HSE03 run on F6PbZr, (110) surface slab, ~9 Å thick finished: ionisation energy = 9.40 eV
HSE06 run on orthorhombic MoTe4W in Cmm2, nanosheet, 3 layers thick (remark: doubtful) finished: electron band mass = 0.39 mₑ
PBEsol run on orthorhombic MnRu6V5 (010) in Cmmm, thickness t = 18.9 Å (remark: not the ground state) finished: computed bandgap energy = 0.00 eV
r²SCAN run on hexagonal CuNiSiSr in P-6m2, neutral antisite Ni on the Cu sublattice (Ni_Cu), 32-atom supercell, elemental reference states finished: defect formation energy = -0.36 eV
PBEsol run on trigonal Ir7Rh2 in P-31m (remark: without LO-TO splitting) finished: top zone-centre optical mode = 216 cm-1
HSE06 run on Cu3Sn in I4/mmm, Ni substituting for Cu (site 2 of 2), 1 in 24 finished: substitution energy = -0.37 eV
r²SCAN run on monoclinic AlAs2Ga in Cm, neutral Al vacancy (V_Al), 40-atom simulation cell finished: DOS within ~0.4 eV of E_F = 0.389 states/eV per atom
LDA run on orthorhombic AsCoTi in Pnma finished: DOS within ~0.4 eV of E_F = 0.588 states/eV per atom
r²SCAN run on CuIrTi4, (110) surface slab, ca. 8 Å thick, outermost copper exchanged for silver (remark: doubtful) finished: WF = 4.17 eV
r²SCAN run on orthorhombic CaIn4Ni (110) in Cmcm, thickness t = 4.2 Å (remark: doubtful) finished: DOS within ~0.2 eV of E_F = 0.677 states/eV per atom
PET-OMat-S (machine-learned potential) run on CrPd3Cu3 in P63/m (remark: not the ground state) finished: bulk elastic modulus = 141 GPa
LDA run on hexagonal close-packed Ba finished: V/N = 53.1 Å³/atom [measured: Ba (Im-3m): volume = 62.50 Å³/atom (5 K, diffraction)]